zinc germanium nitride (ZnGeN2) (space group R3m) was studied in PBE+D3(BJ), where its cell volume per atom equals 12 A^3/atom. As measured, ZnGeN2 (Pna21) has a volume of 11.40 Å³/atom (diffraction).
Within PET-OMat-S (machine-learned potential), defect chalcopyrite zinc gallium selenide (space group I-4) (-2% isotropic strain within the (001) plane) is found to have a cell volume per atom of 25 A^3/atom.
Mo2N4TaW (space group P3m1) (under uniaxial strain of -1.5% in the [0001] direction) was studied in PET-OMat-S (machine-learned potential), where its cell volume per atom equals 10 A^3/atom.
GeN4Si2 (space group R3m) was studied in GGA-PBEsol, where its cell volume per atom equals 9 A^3/atom.
Co3Li4O8Ru (space group R-3m) was studied in CHGNet 0.3.0 (machine-learned potential), where its cell volume per atom equals 9 A^3/atom.
hexagonal mercury(II) oxide was studied in revPBE+D3(BJ), where its cell volume per atom equals 17 A^3/atom. Experiment gives HgO (Imm2) a volume of 16.13 Å³/atom (diffraction).
ordered InTe0.5Se0.5 (space group R3m) was studied in PBE+D3(BJ), where its cell volume per atom equals 32 A^3/atom.
ordered TiCl1.5I1.5 (space group Amm2) (under uniaxial strain of +1% in the [100] direction) was studied in PBE+D3(BJ), where its cell volume per atom equals 30 A^3/atom.
ordered Cd0.5Zn0.5Se (space group P3m1) was studied in GGA-PBEsol, where its cell volume per atom equals 25 A^3/atom.
Li2MoO6Zr (space group R3) was studied in GGA-PBEsol, where its cell volume per atom equals 11 A^3/atom.
Within PET-OMat-S (machine-learned potential), Al3Cu2 (space group P-3m1) (+1.6% isotropic strain within the (0001) plane) is found to have a cell volume per atom of 15 A^3/atom.
ordered Ba0.25Sr0.75Pb (space group Cm) (-0.5% isotropic strain within the (001) plane) was studied in PET-MAD-S 1.6 (machine-learned potential), where its cell volume per atom equals 38 A^3/atom.
Au4InSb (space group F-43m) was studied in GGA-PBE, where its cell volume per atom equals 21 A^3/atom.
BaCuP (space group P6_3/mmc) was studied in SevenNet-l3i5 (machine-learned potential), where its cell volume per atom equals 24 A^3/atom.
Within GGA-PBE, Be3ZnO4 (space group Amm2) is found to have a cell volume per atom of 9 A^3/atom.
Within GGA-PBE, ordered Sn0.75Ge0.25O2 (space group I-42m) is found to have a cell volume per atom of 11 A^3/atom.
AgNiO2Rb (space group Cccm) was studied in PBE+U, where its cell volume per atom equals 17 A^3/atom.
Within GGA-PBEsol, B2 AlIr (space group Pm-3m) is found to have a cell volume per atom of 13 A^3/atom.
CrO3RbTl2 (space group Pnma) was studied in PBE+U, where its cell volume per atom equals 21 A^3/atom.
Within r²SCAN, potassium iodide (KI) (space group Cmcm) is found to have a cell volume per atom of 42 A^3/atom. As measured, KI (Fm-3m) has a volume of 44.09 Å³/atom (diffraction).
ordered Ga0.75Al0.25P (space group Amm2) (+2% isotropic strain within the (001) plane) was studied in PW91, where its cell volume per atom equals 22 A^3/atom.
L12 Au3Ni (space group Pm-3m) was studied in GGA-PBEsol, where its cell volume per atom equals 16 A^3/atom.
Ti3Ag (space group Pm-3m) was studied in PET-OMat-S (machine-learned potential), where its cell volume per atom equals 17 A^3/atom. In experiments on Ti3Ag (P4/mmm), the volume is 17.31 Å³/atom (diffraction).
Within PET-OMat-S (machine-learned potential), ordered Mg0.25Cd0.75Te (space group Cm) (+1.2% isotropic strain within the (010) plane) is found to have a cell volume per atom of 36 A^3/atom.